{"formula": "ClCu3S3Te", "sg": "R3m, no. 160", "case": "under biaxial strain of -1.6% in the (10-10) plane", "xc": "CHGNet 0.3.0 (machine-learned potential)", "strain-induced change in total energy [meV per atom]": 0.896, "average in-plane stress (tensile positive) [GPa]": -0.489}
{"formula": "β′-AgMg", "experimental value": "volume 18.00 Å³/atom (diffraction)", "xc": "r2SCAN meta-GGA", "mean atomic volume [Å3/atom]": 18}
{"formula": "Ba2ClP", "sg": "R-3m, no. 166", "case": "+1.5% uniaxial deformation along [1-100]", "xc": "PET-OMat-S (machine-learned potential)", "strain-induced change in total energy [meV per atom]": 1.065, "applied uniaxial stress (σ > 0 for tension) [GPa]": 0.645}
{"formula": "C3Nb2Ta", "sg": "Immm, no. 71", "xc": "r2SCAN meta-GGA", "formation energy [eV atom⁻¹]": -0.7}
{"formula": "ordered InP0.6As0.4", "sg": "Cm, no. 8", "case": "uniaxial strain ∥ [010]: +2.4%, transverse dimensions constant", "xc": "DFT (PBEsol)", "strain-induced change in total energy [meV per atom]": 5.051, "applied uniaxial stress (σ > 0 for tension) [GPa]": 2.478}
{"formula": "MoNiSi", "sg": "F-43m, no. 216", "xc": "DFT (PBE)", "mean atomic volume [Å3/atom]": 15}
{"formula": "As4B3Ga", "sg": "P3m1, no. 156", "xc": "DFT (PBEsol)", "bulk modulus K [GPa]": 112}
{"formula": "O6Pb2SnTi", "sg": "Pmm2, no. 25", "xc": "optB88-vdW", "directionally averaged hole effective mass (harmonic mean) [m_0]": 0.624}